Calculated properties

## monoclinic ScGeTe₃ (No. 11), ultrathin sheet, 1L
HSE results
calculated band gap: 0.0 eV

## orthorhombic lead(IV) oxide (No. 62), (100) slab, 8.1 Å thick film
HSEsol+SOC results
calculated band gap: 0.8 eV
observed: bulk PbO2 (β, P42/mnm): optical gap = 1.7 eV

## tetragonal intermetallic PdAu₈ (No. 139), (110) slab, 12.2 Å thick film
HSE results
calculated band gap: 0.0 eV

## tetragonal intermetallic Sc₅Ag₄Zn (No. 123), (110) slab, 9.5 Å thick film
HISS results
calculated band gap: 0.0 eV

## BaScCuSe3 (P21/m), (010) surface, 8.0 Å film
HSEsol results
calculated band gap: 2.6 eV

## ZrCoZn (P21/m)
GGA-PBEsol results
calculated band gap: 0.0 eV

## tetragonal intermetallic Ti₄FePd₃ (No. 123)
GGA-PBEsol results
calculated band gap: 0.0 eV

## tetragonal intermetallic Ti₄Co₅Cu (No. 123), (110) slab, 8.4 Å thick film
HSEsol results
calculated band gap: 0.0 eV

## orthorhombic intermetallic Ir₅Cu₂ (No. 71)
LDA results
calculated band gap: 0.0 eV

## trigonal copper hafnium phosphide Cu₂HfP₂ (No. 164), (101̄1) slab, 8.6 Å thick film
HSE results
calculated band gap: 0.0 eV

## tetragonal intermetallic TiNi₃Al₄ (No. 139), (100) slab, 5.8 Å thick film
HSE results
calculated band gap: 0.0 eV

## trigonal CsK₂At₃ (No. 164)
r2SCAN+rVV10 results
calculated band gap: 3.5 eV

## tetragonal scandium hafnium nitride ScHf₄N₄ (No. 87), (001) slab, 9.0 Å thick film
r2SCAN+D3(BJ)-ATM+SOC results
calculated band gap: 0.0 eV

## hexagonal lanthanum niobium silicide LaNbSi₃ (No. 194), (112̄0) slab, 12.4 Å thick film
GGA-PBEsol results
calculated band gap: 0.0 eV

## Pd6InSb (P-6m2)
r²SCAN results
calculated band gap: 0.0 eV

## Si4CGe3 (P3m1), (11-20) surface, 3.7 Å film
GGA-PBEsol results
calculated band gap: 0.7 eV

## orthorhombic elemental gallium (No. 63)
SOGGA results
calculated band gap: 0.0 eV
observed: Ga (Cmce): band gap = 0 eV (a metal, no gap)

## In2B2As3Sb (Cm), (010) surface, 7.4 Å film
optB88-vdW results
calculated band gap: 0.4 eV

## Sr2Pd (I4/mcm), (100) surface, 11.1 Å film
HSE results
calculated band gap: 0.0 eV

## hexagonal intermetallic Mg₃La₃AuIn₂ (No. 189), (101̄0) slab, 6.6 Å thick film
HSE results
calculated band gap: 0.0 eV

## strontium ruthenium silicide SrRuSi₂, (010) slab, with a thickness of about 8 Å, orientation given in the ordered crystal's own axes
HSE results
calculated band gap: 0.0 eV

## tetragonal intermetallic MgLaPd₂Al (No. 129)
HISS results
calculated band gap: 0.0 eV

## Sb4Se3Te3 (Immm), (010) surface, 6.0 Å film
HISS results
calculated band gap: 0.0 eV
observed: bulk Sb2Se1.5Te1.5 (alloy): optical gap = 0.09 eV (optical properties)

## tetragonal intermetallic HfVGa (No. 129), (100) slab, 5.5 Å thick film
GGA-PBEsol results
calculated band gap: 0.0 eV